When BaSrPt2Al2 (Pmm2) (SL with (m, n) = (2, 2)) is calculated with PBE, the volume is 26.4 Å³ per atom. When MnP-type RhGe is calculated with r²SCAN, the formation energy from the elements is -0.56 eV atom⁻¹. In the lab, it shows a formation enthalpy of -0.5897 eV/atom (direct synthesis calorimetry). When BaSrCuO2Te (P4mm) (SL with (m, n) = (1, 1)) is calculated with PBE, the calculated band gap is 0.00 eV. We ran PBEsol on TaNbCN (Pmm2) (SL with (m, n) = (2, 2)) and found that its volume is 11.0 Å³ per atom.